Crystal & Space group & System & Functional & Remark & Total (electronic + ionic) dielectric constant & observed \\
\hline
triclinic Ge1 O12 Se4 Si1 & P1̄ & - & r2SCAN+D3(BJ) & - & 7.3 & - \\
tetragonal B2 Ga1 In1 N4 & I4̄2m & - & PBEsol & - & 13.6 & - \\
CsNaPH & P3m1 & at 1 GPa & r2SCAN+D4 & - & 8.5 & - \\
tetragonal As3 Cs2 Mg4 Na2 Sb1 & I4mm & - & PBEsol & doubtful & 13.7 & - \\
rhombohedral indium gallium yttrium nitride InGaY₂N₄ & R3m & +1.2% uniaxial deformation along [112̄0] & r2SCAN & doubtful & 13.4 & - \\
rhombohedral Ba1 Cd1 O8 S2 & R3̄ & same cell size and shape as BaMgS₂O₈ & PBEsol & - & 8.1 & - \\
hexagonal caesium hydride & P6₃/mmc & - & AM05 & - & 8.6 & - \\
monoclinic As1 K2 Mg2 P1 & P2₁/m & m/n superlattice, m = 2, n = 2 & PBEsol & - & 11.6 & - \\
ScInN2 & Pmmn & - & PBEsol & - & 42.1 & - \\
monoclinic Ba2 La1 O6 Sb1 & C2/m & same cell size and shape as Ba₂LaBiO₆ & r2SCAN & - & 31.1 & unstrained Ba2 La1 O6 Sb1 (R-3): static permittivity 15.8 (polycrystal, resonant modes of a filled microwave cavity) \\
PbN3Cl & P21/m & +1.6% uniaxial strain along [001] & r2SCAN & - & 43.6 & - \\
chalcopyrite copper aluminum sulfide & - & - & PBEsol & - & 8.8 & static permittivity 7 \\